Computed values

[DFT-PBEsol] half-Heusler GeHfPt: elastic tensor component C44 = 82.81 GPa, Poisson's ratio (Voigt–Reuss–Hill average) = 0.324, polycrystalline longitudinal sound velocity = 4.410 km s⁻¹, polycrystalline transverse sound velocity = 2.249 km s⁻¹, Debye temperature from elastic wave velocities = 281.1 K
[MACE-MPA-0 (machine-learned potential)] rhombohedral B₂LaO₆Sc (space group R3̄, No. 148): elastic tensor component C44 = 42.01 GPa, Poisson's ratio (Voigt–Reuss–Hill average) = 0.337, polycrystalline longitudinal sound velocity = 6.766 km s⁻¹, polycrystalline transverse sound velocity = 3.357 km s⁻¹, Debye temperature from elastic wave velocities = 489.3 K
[CHGNet 0.3.0 (machine-learned potential)] TiTaO4 (space group R-3m): elastic tensor component C44 = 124.2 GPa, Poisson's ratio (Voigt–Reuss–Hill average) = 0.357, polycrystalline longitudinal sound velocity = 6.681 km s⁻¹, polycrystalline transverse sound velocity = 3.149 km s⁻¹, Debye temperature from elastic wave velocities = 489.5 K
[DFT-PBE] wurtzite indium nitride (space group P6₃mc, No. 186): elastic tensor component C44 = 46.84 GPa, Poisson's ratio (Voigt–Reuss–Hill average) = 0.309, hardness (Vickers, empirical estimate) = 8.002 GPa, polycrystalline longitudinal sound velocity = 5.372 km s⁻¹, polycrystalline transverse sound velocity = 2.824 km s⁻¹, Debye temperature from elastic wave velocities = 372.4 K; vs experimental value: Knoop hardness 1140 kgf/mm², or 11.18 GPa (wurtzite), Debye temperature 660 K (calorimetric, fit over narrow temperature range, heat capacity Debye fit); InN (P63mc): C44 55 GPa (film, grazing-incidence inelastic x-ray scattering)
[DFT (LDA)] trigonal Te (space group P3121) (remark: doubtful): elastic tensor component C44 = 49.84 GPa, Poisson's ratio (Voigt–Reuss–Hill average) = 0.243, polycrystalline longitudinal sound velocity = 3.351 km s⁻¹, polycrystalline transverse sound velocity = 1.953 km s⁻¹, Debye temperature from elastic wave velocities = 204.4 K; vs experimental value: C44 31.8 GPa (single crystal), Poisson's ratio 0.33 (hexagonal), longitudinal speed of sound 2.61 km/s (hexagonal, 293 K), transverse speed of sound 1.41 km/s (polycrystal, 98% dense, ultrasonic pulse-echo), Debye temperature 153 K (trigonal)
[MACE-MPA-0 (machine-learned potential)] PbSi5 (space group P3m1): elastic tensor component C44 = 25.38 GPa
[EAM (force field)] trigonal AlCuNi (space group P3m1, No. 156) (remark: doubtful: it relaxed to a cell whose proportions differ from the given one's by over 8%): elastic tensor component C44 = 20.82 GPa, Poisson's ratio (Voigt–Reuss–Hill average) = 0.336, polycrystalline longitudinal sound velocity = 3.980 km s⁻¹, polycrystalline transverse sound velocity = 1.977 km s⁻¹, Debye temperature from elastic wave velocities = 280.2 K
[DFT-PBEsol] hexagonal-diamond germanium: elastic tensor component C44 = 38.53 GPa, Poisson's ratio (Voigt–Reuss–Hill average) = 0.210, hardness (Vickers, empirical estimate) = 7.119 GPa, polycrystalline longitudinal sound velocity = 4.928 km s⁻¹, polycrystalline transverse sound velocity = 2.985 km s⁻¹, Debye temperature from elastic wave velocities = 346.4 K; vs experimental value: Ge (Fd-3m): longitudinal speed of sound 5400 m/s, transverse speed of sound 3.1 km/s (293 K), Debye temperature 375 K (single crystal, from elastic constants, measured elastic constants); Ge (diamond cubic, Fd-3m): Poisson's ratio 0.278 (125 to 375 K); Ge (diamond, Fd-3m): Knoop hardness 780 kgf/mm² (300 K)
[EAM (force field)] Fe9PtPd2 (space group P4/mmm): elastic tensor component C44 = 82.13 GPa, Poisson's ratio (Voigt–Reuss–Hill average) = 0.367
[MACE-MPA-0 (machine-learned potential)] Ta3HfC2 (space group P63/mmc): elastic tensor component C44 = 34.83 GPa, Poisson's ratio (Voigt–Reuss–Hill average) = 0.392, polycrystalline longitudinal sound velocity = 4.761 km s⁻¹, polycrystalline transverse sound velocity = 2.007 km s⁻¹, Debye temperature from elastic wave velocities = 278.6 K
[PET-OMat-S+D3(BJ) (machine-learned potential)] TiSn2S6 (space group P-3m1): elastic tensor component C44 = 5.98 GPa, Poisson's ratio (Voigt–Reuss–Hill average) = 0.279
[DFT-PBE] tetragonal GeSe₂Sn (space group P4/mmm, No. 123) (remark: doubtful): elastic tensor component C44 = 22.26 GPa, Poisson's ratio (Voigt–Reuss–Hill average) = 0.230, polycrystalline longitudinal sound velocity = 4.194 km s⁻¹, polycrystalline transverse sound velocity = 2.485 km s⁻¹, Debye temperature from elastic wave velocities = 277.9 K